First-principles data

## hexagonal NiCo3 [P63/mmc, #194], (0001) facet
DFT (r2SCAN) results
work function: 4.93 eV

## fergusonite yttrium orthoniobate [C2/c, #15]
r2SCANh results
cell volume per atom: 12.2 Å^3/atom
experiment: volume = 12.36 Å³/atom (diffraction)